r²SCAN run on Mg2HgSe3 in Cmc21 finished: magnetic moment per atom = 0.00 μB per atom
r²SCAN run on ZrAu3 in Pmmn, (011) surface finished: surface energy σ = 1.23 J/m2
r²SCAN run on CaNiF5 in C2/c, No. 15 finished: heat of formation = -2.90 eV atom⁻¹
r2SCAN+rVV10 run on Bi2Sn3Se6 in R-3m finished: bulk elastic modulus = 41 GPa
r²SCAN run on Zr2InN in P6_3/mmc, No. 194 finished: mean atomic volume = 17.5 Å3/atom
r²SCAN run on Mg14ZrCd in P-6m2 finished: mean atomic volume = 22.3 Å3/atom
RPBE run on SrGa4 in I4/mmm, No. 139, (112) face (remark: relaxed again to a volume 8% larger than its try's) finished: RPBE-calculated nitrogen adsorption energy ΔE_N* = 0.33 eV
a fit to the RPA's screening (on r2SCAN's bands) run on HfGeO4 in I4_1/amd, No. 141 finished: inverse screening length = 1.46 Å⁻¹
r2SCAN+U run on Bi2MnScO6 in C2/c, No. 15 finished: surface oxygen vacancy formation energy = 1.89 eV
r2SCAN+rVV10 run on Y3SiN2 in Pmmn, No. 59, (001) face finished: surface energy σ = 1.29 J/m2
RPBE run on Pt2Ge3 in Pnma, No. 62, (410) face (remark: on (410)) finished: RPBE energy barrier for dissociative chemisorption of O2(g) = 0.00 eV
RPBE run on TbY2Pd in Pnma, No. 62, (010) face finished: RPBE-calculated oxygen adsorption energy ΔE_O* = -3.431 eV
r²SCAN run on UCu5In in Pnma, No. 62 finished: maximum on-site magnetic moment = 2.36 Bohr magnetons, spontaneous magnetization = 0.00 T, magnitude of the spin polarisation P at the Fermi energy = 0.00 %, min(E_non-FM) − E_FM = -22 meV per magnetic atom
a hydrogen-like model (on r2SCAN+rVV10's band mass) run on SnGe7Te8 in R3m, No. 160, interstitial potassium (remark: a hydrogen-like estimate) finished: donor transition level below the conduction band minimum = 0.00 eV, deepest defect transition level, from the nearer of the VBM and CBM = 0.00 eV
r2SCAN+rVV10, at 300 K with vibrations run on ferroelectric LiNbO3 in R3c finished: vibrationally corrected r²SCAN volume at 300 K = 10.63 Å3/atom [experiment: volume = 10.62 Å³/atom (diffraction)]
r2SCAN+U run on KNa2BaFeTi3Si4O18 in P1, No. 1 finished: elastic shear modulus = 50 GPa, elastic modulus = 127 GPa
r²SCAN run on FeAl in P4/mmm, No. 123, (101) face finished: surface energy σ = 1.65 J/m2
the study of adsorption in HSE06 (starting from r2SCAN+rVV10's structures) run on BiInTe3 in P2_1/m, No. 11, (101) face finished: ΔE_ads(CO) at the HSE06 level = 0.09 eV
r2SCAN+rVV10 run on Sm2BiO2 in I4/mmm, (101) surface finished: surface energy σ = 1.02 J/m2
r2SCAN+rVV10 run on U2Tc in Fmmm, No. 69 finished: heat of formation = -0.10 eV atom⁻¹
r²SCAN run on AgHg2GaTe4 in I-42m, No. 121 finished: magnetic moment per atom = 0.00 μB per atom
r²SCAN run on Hf3CdN in Pm-3m, (221) surface finished: surface energy σ = 2.00 J/m2
r2SCAN+U run on Ti3SnO8 in Immm finished: density = 4.97 g/cc, decomposition energy (negative if stable) = 30 meV atom⁻¹
HSE06 run on MgHgS2 in P-4m2, No. 115 finished: magnetic moment per atom = 0.00 μB per atom
r2SCAN+rVV10 run on Ni2HfGa in Fm-3m finished: mean atomic volume = 13.5 Å3/atom [experiment: volume = 13.81 Å³/atom (diffraction)]
r²SCAN run on alpha-Cr2O3 finished: bulk elastic modulus = 234 GPa [experiment: bulk modulus = 232.5 GPa]
r²SCAN run on TiNb4Mo3 in P4mm, No. 99 finished: density = 8.74 g/cc, decomposition energy (negative if stable) = 38 meV atom⁻¹, cohesive energy = 5.98 eV atom⁻¹, electronic density of states at the Fermi level N(E_F) = 1.09 per eV per atom
r2SCAN+rVV10 run on Cs2MgTe2 in Ibam finished: density = 4.10 g/cc, decomposition energy (negative if stable) = -32 meV atom⁻¹, cohesive energy = 2.97 eV atom⁻¹
r²SCAN run on CaRe2O8 in P-3m1, No. 164 finished: calculated band gap = 4.63 eV
r2SCAN+rVV10 run on Bi4Te5S in R-3m, No. 166 finished: mean atomic volume = 33.4 Å3/atom
r2SCAN+rVV10 run on CsTmCdTe3 in Cmcm, No. 63, (010) face (remark: 4f levels left out) finished: valence band maximum below the vacuum level = 2.77 eV
r2SCAN+rVV10 run on MgCd3Se4 in P-43m, No. 215, (110) face finished: CBM depth below vacuum (semi-local functional) = 4.63 eV, semilocal ionisation potential IP = E_vac − E_V = 6.19 eV